Simulation summary

Formula  Space group  Method  Remark  Highest optical phonon frequency at Γ [cm^-1]  measured
ordered Ge0.25Si0.75  P-4m2  r2SCAN meta-GGA  without LO-TO splitting  495  Ge0.25Si0.75 (diamond-type random alloy, Fd-3m): highest zone-centre phonon = 502 cm⁻¹ (film, 300 K, Raman scattering)